According to MACE-MPA-0 (machine-learned potential), LuScTa₂O₈ (C2, monoclinic) (biaxial ε∥ = -2%, (001) plane) has a strain energy of 7.268 meV/atom and an average in-plane stress (σxx + σyy)/2 (tensile > 0) of -5.129 GPa.
At the DFT (PBE) level, MgSn₅O₆ (P4mm, tetragonal) shows a directionally averaged hole effective mass (harmonic mean) of 1.244 m_0.
According to rSCAN, AlCu (P4/nmm, tetragonal) (remark: doubtful: it includes the strain energy of another functional's geometry) has a formation energy of -0.14 eV per atom. In experiments on AlCu (C2/m), the formation enthalpy is -9.8 kcal/mol (298 K).
At the LAK level, W₃MoGeSi₇ (Pm, monoclinic) (remark: doubtful: it includes the strain energy of another functional's geometry) shows a formation energy of -0.18 eV per atom.
According to DFT (PBE), Cd₂Bi (P6₃/mmc, hexagonal) (at a pressure of 1.5 GPa) (remark: doubtful) has a DOS within ~0.2 eV of EF of 0.485 states/eV per atom.
According to MACE-MPA-0 (machine-learned potential), alumotantite (aluminum tantalate) (biaxial ε∥ = +1.6%, (010) plane) has a lowest zone-centre optic mode frequency (negative when imaginary) of 72.17 cm-1.
At the DFT (PBEsol) level, Cu3Ag3Sn2 (Pm) shows a volume per atom of 17.3 A^3/atom.
According to WC, α-quartz germanium dioxide (P3₂21, trigonal) (biaxial ε∥ = +2%, (10-10) plane) has a calculated minimum direct energy gap of 3.189 eV. Experiment gives unstrained GeO2 (hexagonal, quartz type, P3121) a band gap of 6.6 eV.
At the PBE+D4 level, rhombohedral antimony selenide (R-3m, rhombohedral) shows a calculated band gap Eg of 0.00 eV. Experiment gives Sb2Se3 (phase not stated) a band gap of 1.2 eV (direct, approximate).
According to DFT (PBE), MnWF₆ (R-3, rhombohedral) has a DOS within ~0.2 eV of EF of 0.825 states/eV per atom, a spin polarisation of the electronic states near the Fermi level of -100 % and a maximum local spin moment of 4.517 μ_B.
According to vdW-DF, calcium hafnate (Pm-3m, cubic) (keeping the CaTiO₃ lattice) has a directionally averaged hole effective mass (harmonic mean) of 1.186 m_0.
At the DFT (PBEsol) level, NbMo3C2N2 (P3m1) (+1.6% uniaxial strain along [11-20], other dimensions held) shows a DOS within ~0.2 eV of EF of 0.346 states/eV per atom, a strain energy of 4.877 meV/atom and a σ (uniaxial, tension positive) of 9.553 GPa.
According to DFT (r2SCAN), cubic perovskite lead metastannate (Pm-3m, cubic) (at a pressure of 9 GPa) has a volume per atom of 12.8 A^3/atom. Measurements on PbSnO3 (Fd-3m) at ambient pressure find a volume of 15.39 Å³/atom (diffraction).
At the DFT (r2SCAN) level, CrSO6 (I4/mmm) (at 7.5 GPa) shows a DOS within ~0.4 eV of EF of 0.482 states/eV per atom.
According to PBE+D3(BJ), TiVS₄ (P-3m1, trigonal) (biaxial ε∥ = -2.4%, (0001) plane) has a DOS within ~0.2 eV of EF of 0.471 states/eV per atom, a spin polarisation of the electronic states near the Fermi level of 5.07 %, a maximum local spin moment of 0.407 μ_B and an average in-plane stress (σxx + σyy)/2 (tensile > 0) of -4.126 GPa.
At the DFT (PBE) level, K8SeO3 (Pm-3m) shows a calculated minimum direct energy gap of 1.401 eV.
According to rSCAN, BaCaZrTiO₆ (F-43m, cubic) has a calculated band gap Eg of 2.87 eV.
At the DFT (r2SCAN) level, CuOsCa₂O₆ (Fm-3m, cubic) (keeping the LiOsCa₂O₆ lattice) shows a net magnetization of 0.35 μB/atom.
According to r2SCAN+D3(BJ), ordered Zr₀.₅Ti₀.₅Cl₄ (P2, monoclinic) (remark: doubtful) has a directionally averaged hole effective mass (harmonic mean) of 1.876 m_0.
At the EAM (force field) level, Mg₃Ag₁₃ (P4mm, tetragonal) (biaxial ε∥ = -2%, (001) plane) shows a strain energy of 2.971 meV/atom and an average in-plane stress (σxx + σyy)/2 (tensile > 0) of -1.484 GPa.
According to hybrid DFT (HSE06), CaC2-type barium peroxide has a calculated minimum direct energy gap of 3.754 eV.
At the MACE-MPA-0 (machine-learned potential) level, KLaZrTiO₆ (P2/m, monoclinic) shows a GH of 87.62 GPa and a modulus of elasticity (Hill average) of 222.1 GPa.
At the DFT (r2SCAN) level, Ti3NO3 (R-3m) shows a calculated band gap Eg of 0.00 eV.
According to DFT (PBE), ordered In₀.₅Al₀.₅Bi (Pmmm, orthorhombic) has a lattice parameter a of 3.388 Å, a unit-cell parameter b of 5.465 Å, a c-axis lattice parameter of 6.171 Å, a density of 8.134 g/cm3, an average nearest-neighbour interatomic distance of 3.086 Å and a minimum distance from In to its nearest neighbors of 3.086 Å.
At the DFT (r2SCAN) level, rhombohedral germanium selenide (R3m, rhombohedral) shows an elastic tensor component C33 of 24.04 GPa, an elastic tensor component C44 of 28.82 GPa, a νH of 0.225, a speed of sound (longitudinal, polycrystalline) of 3.402 km/s, a polycrystalline transverse sound velocity of 2.027 km/s and a Debye temperature from elastic constants of 232.5 K.
At the PET-MAD-S 1.6 (machine-learned potential) level, SrSn₂ (P4₃32, cubic) shows a speed of sound (longitudinal, polycrystalline) of 2.923 km/s, a polycrystalline transverse sound velocity of 0.990 km/s and a Debye temperature from elastic constants of 102.8 K.
At the PBE+D3(BJ) level, InGa₃Se₂S₂ (P3m1, trigonal) (under uniaxial strain of -1.5% in the [1-100] direction) shows a lattice parameter a of 3.711 Å, a c-axis lattice parameter of 15.96 Å, a density of 4.720 g/cm3, an average nearest-neighbour interatomic distance of 2.446 Å, a minimum distance from In to its nearest neighbors of 2.499 Å and a longest In bond length in the first coordination shell of 2.620 Å.
According to MACE-MPA-0 (machine-learned potential), Hg8S7Se (P3m1) has an elastic tensor component C44 of 12.09 GPa.
At the GFN1-xTB (tight binding) level, silicon carbide (P6₃/mmc, hexagonal) shows a calculated minimum direct energy gap of 2.189 eV. In the lab, SiC (3C, F-43m) shows a smallest direct gap of 6.0 eV (298 K).
According to DFT-LDA, famatinite Cu₃SbS₄ (I-42m, tetragonal) (biaxial ε∥ = +0.75%, (001) plane) has a volume per atom of 18.7 A^3/atom. In experiments on unstrained Cu3SbS4 (I-42m), the volume is 19.49 Å³/atom (diffraction).
According to DFT (PBEsol), rock-salt LaTe (Fm-3m) has a bulk modulus B0 of 63 GPa. In experiments on it, the bulk modulus is 55 GPa.
At the DFT (PBEsol) level, CeLaH4 (R-3m) shows a volume per atom of 13.8 A^3/atom.